When GdNaO2 in #141 is calculated with r²SCAN, the slope of Eg versus pressure is 82.8 meV/GPa, the calculated ∂Eg/∂(ln V) is -7.40 eV, the calculated volume deformation potential of the minimum direct band gap is -6.84 eV, the d ln M/d ln V is 0.03 and the bulk modulus B is 89.4 GPa.
We ran r²SCAN on Al2ScBa3O8 in #12 and found that its slope of Eg versus pressure is 34.0 meV/GPa, its calculated ∂Eg/∂(ln V) is -3.48 eV, its calculated volume deformation potential of the minimum direct band gap is -3.86 eV, its d ln M/d ln V is 0.16 and its bulk modulus B is 103 GPa.
When NbAgO3 in #221 is calculated with r²SCAN, the slope of Eg versus pressure is 7.8 meV/GPa, the calculated ∂Eg/∂(ln V) is -1.66 eV, the calculated volume deformation potential of the minimum direct band gap is -1.05 eV and the bulk modulus B is 213 GPa.
We ran r²SCAN on Ag2Ba2TeSF2 in #99 and found that its slope of Eg versus pressure is 60.4 meV/GPa, its calculated ∂Eg/∂(ln V) is -3.07 eV, its calculated volume deformation potential of the minimum direct band gap is -3.07 eV and its bulk modulus B is 50.8 GPa.
When MoGdB4 in #55 is calculated with r²SCAN, the slope of Eg versus pressure is -4.9 meV/GPa, the calculated ∂Eg/∂(ln V) is 1.07 eV, the calculated volume deformation potential of the minimum direct band gap is 0.27 eV, the d ln M/d ln V is 0.03 and the bulk modulus B is 216 GPa.
We ran r²SCAN on Sn2Er2O7 pyrochlore (remark: 4f levels left out) and found that its slope of Eg versus pressure is 34.9 meV/GPa, its calculated ∂Eg/∂(ln V) is -6.72 eV, its calculated volume deformation potential of the minimum direct band gap is -6.72 eV and its bulk modulus B is 193 GPa. In the lab, it shows a bulk modulus of 193.5 GPa (powder, ultrasonic resonance).
We ran r²SCAN on A-type Lu2O3 in P-3m1 and found that its slope of Eg versus pressure is 34.4 meV/GPa, its calculated ∂Eg/∂(ln V) is -5.58 eV, its calculated volume deformation potential of the minimum direct band gap is -5.58 eV and its bulk modulus B is 162 GPa. Measurements on Lu2O3 (Ia-3) find a bulk modulus of 139 GPa (293 K).
We ran r2SCAN+rVV10 on C12H8MnN4S2 in C2/c and found that its slope of Eg versus pressure is -26.0 meV/GPa, its calculated ∂Eg/∂(ln V) is 0.31 eV, its calculated volume deformation potential of the minimum direct band gap is 0.23 eV, its d ln M/d ln V is 0.00 and its bulk modulus B is 11.8 GPa.
When Ba5Er2Al2ZrO13 in P63/mmc is calculated with r²SCAN (remark: 4f levels left out), the slope of Eg versus pressure is 8.8 meV/GPa, the calculated ∂Eg/∂(ln V) is -1.00 eV, the calculated volume deformation potential of the minimum direct band gap is -1.00 eV and the bulk modulus B is 114 GPa.
We ran r²SCAN on MgB2S4O16 in #15 and found that its slope of Eg versus pressure is 74.3 meV/GPa, its calculated ∂Eg/∂(ln V) is -2.49 eV, its calculated volume deformation potential of the minimum direct band gap is -2.29 eV and its bulk modulus B is 33.6 GPa.
We ran r2SCAN+rVV10 on KSbI4 in #12 and found that its slope of Eg versus pressure is -28.9 meV/GPa, its calculated ∂Eg/∂(ln V) is 0.36 eV, its calculated volume deformation potential of the minimum direct band gap is 0.04 eV and its bulk modulus B is 12.3 GPa.
When RhAgF6 in #2 is calculated with r²SCAN, the slope of Eg versus pressure is 1.7 meV/GPa, the calculated ∂Eg/∂(ln V) is -0.05 eV, the calculated volume deformation potential of the minimum direct band gap is -0.24 eV, the d ln M/d ln V is 0.00 and the bulk modulus B is 27.2 GPa.